1. cubic zirconium(III) nitride: r2SCAN meta-GGA mean atomic volume 12.1 Å3/atom [experimental value: volume = 11.99 Å³/atom (diffraction)]
2. Hf3MnCo8 (#160): r2SCAN meta-GGA mean atomic volume 13.2 Å3/atom
3. Ba2W2N5 (#14): HSE06+D3 mass per unit volume 6.75 g/cm3, formation energy with respect to competing phases 86 meV per atom
4. ordered Ba0.5Ca0.5TiO3 (#25): HSE06 hybrid DFT calculated direct gap E_g^dir 3.97 eV
5. ordered Ge0.5Si0.5S2 (#82), neutral S vacancy (V_S), S-rich: r2SCAN meta-GGA defect formation energy 1.97 eV
6. ordered CuAlTe0.5Se1.5 (#5): r2SCAN meta-GGA shear modulus 30 GPa, elastic modulus (E) 79 GPa
7. LaPd2 (Pnma), no spin: r2SCAN meta-GGA mass per unit volume 9.07 g/cm3, cohesive energy E_c 4.84 eV/atom, total density of states (TDOS) at E_F 0.423 per eV per atom
8. GaZr4N3 (#194), (10-10)-oriented surface: the study of adsorption in HSE06 (starting from r²SCAN's structures) H adsorption energy (HSE06) -0.75 eV, N adsorption energy (HSE06) -1.73 eV, difference in adsorption energies (H minus N) at the HSE06 level 0.98 eV
9. V2SiO4 (C2/m): r²SCAN+U largest site-resolved magnetic moment 2.09 μ_B, saturation magnetisation μ_0M_s 0.00 T, FM stabilisation energy against the most favourable competing order -240.6 meV per magnetic atom
10. thallium pentaphosphide (#26): r2SCAN meta-GGA E_form -0.06 eV/atom
11. KPt4Ge2 (P42/mnm), (201) surface: r²SCAN+rVV10 surface energy γ 1.25 J/m²
12. CdI2-type nickel(IV) oxide: r²SCAN+U magnetization M 0.00 μB per atom
13. ZrGe2O6 (#162), (11-20)-oriented surface: r2SCAN meta-GGA surface energy γ 1.41 J/m²
14. trimanganese silicide (#225), (110)-oriented surface: r2SCAN meta-GGA r2SCAN-calculated hydrogen adsorption energy ΔE_H -0.96 eV, r2SCAN-calculated sulfur adsorption energy ΔE_S -2.91 eV, E_ads(H) − E_ads(S) (r2SCAN) 1.95 eV
15. PbSc2O2 (#139), (101)-oriented surface: r2SCAN meta-GGA work function Φ 3.91 eV
16. NbRh3Al2 (#123), (110)-oriented surface: RPBE adsorption energy of CO calculated with the RPBE functional -1.96 eV
17. CaAg4MgS4 (#164): HSE06 hybrid DFT calculated direct gap E_g^dir 1.60 eV
18. ordered Cu2Hg0.125Cd0.875SiS4 (#8), (100)-oriented surface: r2SCAN meta-GGA surface energy γ 0.24 J/m²
19. ZrTi4N6 (#63), neutral N vacancy (V_N): r2SCAN meta-GGA change in net spin moment caused by a single vacancy 0.00 μ_B
20. Ga2AlSb3 (I-4m2): HSE06 hybrid DFT calculated direct gap E_g^dir 1.12 eV, calculated E_gap with SO coupling 0.88 eV
21. RhGe15Te8Se8 (P1): r2SCAN meta-GGA shear modulus 21 GPa, elastic modulus (E) 51 GPa
22. BaCoO2 (#152), (11-21)-oriented surface: r²SCAN+rVV10 (remark: may be polar) surface energy γ 0.83 J/m²
23. SrLaNi8B2 (#191), (11-20)-oriented surface, spin-restricted: r2SCAN meta-GGA surface energy γ 1.85 J/m²
24. LuRhIn (#62): r2SCAN meta-GGA mean atomic volume 20.3 Å3/atom [experimental value: volume = 20.16 Å³/atom (diffraction)]
25. Ti2VO5 (C2/c), element: V: PBEsol+U+V (U and V by linear response) maximum local magnetic moment (PBEsol+U+V) 2.20 μ_B
26. Lu6Al2C (#225): r²SCAN+rVV10 mass per unit volume 9.18 g/cm3, formation energy with respect to competing phases 32 meV per atom, cohesive energy E_c 5.15 eV/atom, total density of states (TDOS) at E_F 0.70 per eV per atom
27. Ti4As2O11 (#15): r2SCAN meta-GGA magnetization M 0.00 μB per atom
28. PbNi(BO3)2 (#148): r²SCAN+U+rVV10 mass per unit volume 6.42 g/cm3, formation energy with respect to competing phases -7 meV per atom
29. Hf3Se (#63), (010)-oriented surface: r²SCAN+rVV10 surface energy γ 1.63 J/m²
30. Li4Pt3Si (#155): r2SCAN meta-GGA mean atomic volume 14.2 Å3/atom
31. antifluorite magnesium methanide, interstitial Fe atom (Fe_i): the study of a defect (r²SCAN, against HSE06's band edges) defect formation energy at mid-gap under the most favorable growth conditions 3.60 eV, ΔE_f of the interstitial (E_F at mid-gap, μ of the pure element) 3.60 eV
32. ZrSeS (#156), (0001)-oriented surface: band alignment in G0W0 (on r²SCAN's bands) G0W0 ionization potential of the most stable surface 6.87 eV, electron affinity from one-shot GW 5.25 eV